DFT results

ZrPt7 (Fm-3m) / r²SCAN / shear modulus: 72 GPa / Young's modulus: 197 GPa
HfRuIrIn (P42/mmc), (112) surface / r²SCAN / surface energy: 2.09 J/m²
Ta2W3Zn (P4/nmm) / r²SCAN (remark: the magnetic order is undecided) / largest atomic moment: 0.23 μB / magnetisation: 0.05 T / size of the spin polarisation at Fermi level: 5 % / lead of parallel spins over the best other order: -0.1 meV per magnetic atom
RbHf3NbN5 (R3m) / r²SCAN / density: 10.04 g/cm³ / energy above competing phases: 102 meV/atom / cohesive energy: 6.50 eV/atom / states at Fermi level: 0.31 per eV per atom
CsCu4As2 (R-3m) / r²SCAN+rVV10 / density: 6.67 g/cm³ / energy above competing phases: 11 meV/atom / cohesive energy: 3.56 eV/atom / states at Fermi level: 0.27 per eV per atom
Ga8BiAs7(110) slab (F-43m) / HSE06, as a correction to r²SCAN+rVV10 / ionisation energy by HSE06: 4.90 eV / electron affinity by HSE06: 4.25 eV
inverse perovskite Ba3PbO / r²SCAN+rVV10 / volume: 32.4 Å³ per atom [experiment: volume = 32.54 Å³/atom (diffraction)]
LaZn3P3 (P63/mmc) / r²SCAN+rVV10 / calculated least direct gap: 1.33 eV
NaScSi2O6 pyroxene(110) slab / r²SCAN / ionization potential: 7.20 eV
Rb3AgMg4(PO4)4·4H2O (P1) / r²SCAN / density: 3.34 g/cm³ / energy above competing phases: 4 meV/atom / cohesive energy: 4.66 eV/atom
Ti2SiB2 (P63/mmc) / r²SCAN / volume: 11.3 Å³ per atom
MoFe17NiAs10 (P2) / r²SCAN (remark: the magnetic order is undecided) / net magnetic moment: 1.62 μB per atom
CuMgZnTe3(010) slab (P-1) / r²SCAN+rVV10 / surface energy: 0.33 J/m²
KCo2Al9(20-21) slab (P6/mmm), treated as non-magnetic / r²SCAN / work function: 3.99 eV
ThZr5C3N3 (P21/m) / r²SCAN / volume: 13.5 Å³ per atom
LaBeGe (P63/mmc) / r²SCAN / formation energy: -0.69 eV per atom
Rb2ZnFe2Te4 (Ibam) / r²SCAN+rVV10 / net magnetic moment: 0.00 μB per atom
SmNiO3 (R-3) / r²SCAN+U (remark: 4f levels left out) / calculated least direct gap: 0.40 eV
pyrochlore In2Ru2O7(110) slab / HSE06, as a correction to r²SCAN+rVV10 (remark: a learned potential puts a cut that couldn't be used 0.33 J/m² lower; the crystal distorts in a learned potential) / ionisation energy by HSE06: 6.15 eV / electron affinity by HSE06 at the most stable face: 4.57 eV
BaBi2Ru8O24 (P21/m) / r²SCAN+rVV10 / density: 6.20 g/cm³ / cohesive energy: 4.95 eV/atom
Sr2TiGeO6 (Fm-3m), Na_Sr defect / the study of a defect (r²SCAN, against HSE06's band edges, with one trapped carrier's self-interaction removed) / defect's formation energy in mid-gap, under the growth that favours it: 0.11 eV
Li4Ag5CuCd4In10S24 (P1) / DD-r²SCANH with spin-orbit coupling / calculated band gap: 2.50 eV
CaC2-type barium dioxide / HSE06 / calculated least direct gap: 3.84 eV / calculated band gap with spin-orbit coupling: 3.83 eV
RhIrP(110) slab (F-43m) / r²SCAN (remark: on (110), next to Ir and Rh) / energy of H2O's fragments side by side in r2SCAN: -0.62 eV
SrPtO3 (Pnma) / HSE06 / calculated least direct gap: 3.74 eV
LiP3H2 (P6122) / r²SCAN / formation energy: -0.22 eV per atom
Hf3Si4SbTe (Cmcm) / r²SCAN / density: 8.80 g/cm³ / energy above competing phases: 53 meV/atom / cohesive energy: 5.32 eV/atom / states at Fermi level: 0.21 per eV per atom
Y4RhSe3(411) slab (I-43m) / r²SCAN / surface energy: 0.96 J/m²
CdAlSbSe (R3m) / r²SCAN / bulk modulus: 53 GPa
Ba3TiSnS7 (P63) / r²SCAN / formation energy: -1.79 eV per atom
Cu8Ge3 (C2/m) / r²SCAN / mean energy of a set of vacancies: 0.26 eV
rhombohedral Bi (R-3m) / r²SCAN+rVV10 / density: 9.77 g/cm³ / energy above competing phases: 0 meV/atom / cohesive energy: 2.55 eV/atom / states at Fermi level: 0.07 per eV per atom [experiment: density = 9.8 g/cm³ (native bismuth), cohesive energy = 2.17 eV per atom (heat of sublimation)]